Simulation summary

According to DFT (PBE), Li2GeO3 in Aem2 has a formation energy per atom of -1.95 eV atom⁻¹.
According to DFT (PBE), Sr3BrCl2F3 in Pmmn has a formation energy per atom of -3.19 eV atom⁻¹.
According to r2SCAN+rVV10, the cadmium palladium fluoride CdPdF6 in R-3 has a formation energy per atom of -1.89 eV atom⁻¹.
According to DFT (r2SCAN), the cerium cobalt boride CeCo4B in P6/mmm (no spin) has a formation energy per atom of -0.10 eV atom⁻¹.
At the r2SCAN+rVV10 level, the silver gallium chloride AgGaCl6 in P2/c shows a formation energy per atom of -0.85 eV atom⁻¹.
According to r2SCAN+rVV10, CrH5N2 in C2/c has a formation energy per atom of -0.39 eV atom⁻¹.
At the DFT (r2SCAN) level, the sodium yttrium zirconium sulfide NaYZrS4 in Imma shows a formation energy per atom of -1.96 eV atom⁻¹.
At the r2SCAN+rVV10 level, KTcP in P4/nmm shows a formation energy per atom of -0.46 eV atom⁻¹.
According to DFT (r2SCAN), Na2Au2Sn in Fdd2 has a formation energy per atom of -0.36 eV atom⁻¹.
At the DFT (r2SCAN) level, LiRhPdAs in P4/nmm shows a formation energy per atom of -0.54 eV atom⁻¹.
According to DFT (r2SCAN), Ba2Be2HfO6 in C2/m has a formation energy per atom of -3.23 eV atom⁻¹.
According to DFT (r2SCAN), MgTi(BO3)2 in R-3 has a formation energy per atom of -2.92 eV atom⁻¹.
At the DFT (r2SCAN) level, the lutetium iridium germanide Lu3Ir4Ge4 in Immm shows a formation energy per atom of -0.84 eV atom⁻¹.
According to DFT (r2SCAN), SrLi5O2N in P63/mmc has a formation energy per atom of -1.47 eV atom⁻¹.
At the DFT (r2SCAN) level, the lithium tin fluoride LiSnF3 in R3m shows a formation energy per atom of -2.70 eV atom⁻¹.
At the r2SCAN+U+rVV10 level, VTiBr2Cl2 in P2/c shows a formation energy per atom of -1.40 eV atom⁻¹.
At the DFT (r2SCAN) level, the Ca-Pd-Au compound Ca4Pd5Au3 in P2/m shows a formation energy per atom of -0.75 eV atom⁻¹.
At the DFT (r2SCAN) level, the yttrium nickel silicide Y2Ni3Si5 in Ibam shows a formation energy per atom of -0.81 eV atom⁻¹.
At the DFT (r2SCAN) level, the potassium sodium oxide KNaO in P63/mmc shows a formation energy per atom of -1.20 eV atom⁻¹.
At the DFT (r2SCAN) level, Th3Bi2O6Se3 in P-3m1 shows a formation energy per atom of -2.74 eV atom⁻¹.
At the DFT (r2SCAN) level, Ruddlesden-Popper SnBa2O4 shows a formation energy per atom of -2.61 eV atom⁻¹.
According to r2SCAN+rVV10, the lithium gold iodide LiAuI2 in P-42m has a formation energy per atom of -0.67 eV atom⁻¹.
At the r2SCAN+rVV10 level, SnSe in P3m1 shows a formation energy per atom of -0.39 eV atom⁻¹. In experiments on SnSe (Pnma), the formation enthalpy is -83.27 kJ/mol (298 K, Knudsen effusion mass spectrometry).
According to r2SCAN+rVV10, the magnesium sulfide MgS4 in C2 has a formation energy per atom of -0.53 eV atom⁻¹.
According to DFT (PBE), the thulium scandium oxide Tm3ScO6 in R-3 has a formation energy per atom of -3.63 eV atom⁻¹.
According to DFT (r2SCAN), ordered Cs1.25Rb0.75Pt in Pm has a formation energy per atom of -0.09 eV atom⁻¹.
At the r2SCAN+rVV10 level, AgAc2RbPo4 in Cmcm shows a formation energy per atom of -1.24 eV atom⁻¹.
At the DFT (r2SCAN) level, half-Heusler RuZrTe shows a formation energy per atom of -0.83 eV atom⁻¹.
At the DFT (r2SCAN) level, the strontium rhodium oxide Sr3Rh2O7 in I4/mmm shows a formation energy per atom of -2.03 eV atom⁻¹.
At the r2SCAN+rVV10 level, the cesium chromium telluride CsCrTe2 in R-3m shows a formation energy per atom of -0.80 eV atom⁻¹.
At the r2SCAN+U level, the lithium nickel ruthenium oxide Li3Ni2RuO6 in C2/m shows a formation energy per atom of -1.67 eV atom⁻¹.
According to DFT (r2SCAN), Li2O2 in P-6m2 has a formation energy per atom of -1.50 eV atom⁻¹. Measurements on Li2O2 (P63/mmc) find a formation enthalpy of -1.65 eV/atom (298 K).